DFT results

## trigonal In4Ga2PSb5 in P3m1
vdW-DF-C09 results
volume: 32 Å3/atom

## trigonal MgSnN2 in P3m1
r2SCAN results
remark: doubtful: so small a gap may close between the k-points
calculated energy band gap: 0.0 eV
measured: MgSnN2 (alloy, Fm-3m): band gap = 2.3 eV

## Al2AsSb in P3m1
r2SCAN results
volume: 26 Å3/atom

## tetragonal RbCuTiN2 in P-4m2
PBEsol results
me*: 0.42 m0